Compound  Symmetry  Case  observed  Functional  Remark  Result
Fe2Al3  I4/mmm  -  -  DFT-r2SCAN  -  energy of formation -0.20 eV/atom
InHf3N2  P63/mmc  -  -  DFT-r2SCAN  -  ratio of the second-greatest to the greatest of the three principal plasma energies 1; share of sunlight that a flat surface absorbs 42 %; transmittance of daylight through a film 200 nm thick 0.00 %; plasmonic quality −ε1/ε2 at 555 nm 0.40; reflectance at 555 nm 62 %; contrast of the reflectance between polarisations at 555 nm 4 points
Cu3MgV4O14  P1  -  -  r2SCAN+U  -  energy of formation -2.01 eV/atom
AcCuOS  P4/nmm  -  -  Boltzmann equation in r2SCAN  -  mean width of the phonons, as a share of their frequency, at 300 K by the Boltzmann equation in r2SCAN 20.69 %
alpha-Zn2V2O7  C2/c  -  -  r2SCAN+D4  -  energy of formation -2.27 eV/atom
Sc6FeTe2  P-62m, hexagonal  -  -  r2SCAN, with independent particles  -  film's extinction coefficient k at 365 nm 1.95; film's refractive index n at 365 nm 2.36
Li4Ni3Ti5O16  Cm  -  -  r2SCAN+U  -  bulk modulus 147 GPa
W2AlSi3  P4mm  -  -  DFT-r2SCAN  -  calculated band gap 0.00 eV
MgZnS2  Pna21  temperature: 900, bands: hse06, carriers: electrons, doping: 19  -  AMSET without the carriers' screening of phonons (r2SCAN's bands fitted to HSE06's, with spin-orbit coupling)  -  Seebeck coefficient with 10¹⁹ electrons per cm³ at 900 K by AMSET -258 μV/K; peak power factor with electrons at 900 K by AMSET 3.6 μW/(cm K²); peak power factor with electrons at 900 K by AMSET along the best axis 3.8 μW/(cm K²); ratio of the best axis's peak power factor with electrons at 900 K by AMSET to the worst axis's at that doping 1.1; peak figure of merit with electrons at 900 K for an assumed lattice 0.26
ilmenite-type TlSbO3  -  gap: HSE06, wavelength: 365, pitch: 164, height: 292  -  an index that was given by hand  with an index that was given by hand  efficiency of a flat lens's zone at 365 nm 76 %; film's refractive index n at 365 nm 2.30; film's extinction coefficient k at 365 nm 0.00
V3GaC2  P63/mmc, hexagonal  -  -  DFT-r2SCAN  -  phonon-limited resistivity at 300 K along the best direction in r2SCAN, with any correction for spin-orbit coupling 21.01 μΩ cm
Na6SrBr8  Fm-3m, cubic  -  -  DFT-r2SCAN  -  net moment 0.00 μB/atom
TbAl2Si2  P-3m1, trigonal  -  volume = 20.00 Å³/atom (diffraction)  vdW-DF-cx  -  volume 19.8 Å³/atom
HfZrN2  R-3m  -  -  derived from Eliashberg theory (on r2SCAN's linear response, with PBEsol's spin-orbit correction)  -  depairing current density without defects 162.7 MA/cm²
Sc4BS3  R-3m  -  -  DFT (LDA)  -  shear modulus 52 GPa; Young's modulus 136 GPa
ilmenite-type MgGeO3  R-3  -  -  Boltzmann equation in r2SCAN+rVV10  -  share of the lattice thermal conductivity that is tunnelling between modes at 300 K by the Boltzmann equation in r2SCAN 1.97 %; ratio of the best direction's lattice thermal conductivity to the worst's at 300 K by the Boltzmann equation in r2SCAN 1.24; lattice thermal conductivity in its worst direction at 300 K by the Boltzmann equation in r2SCAN 15.63 W/(m K); mean width of the phonons, as a share of their frequency, at 300 K by the Boltzmann equation in r2SCAN 1.10 %; mean lattice thermal conductivity in r2SCAN with dispersion forces at 300 K 18.1 W/(m K)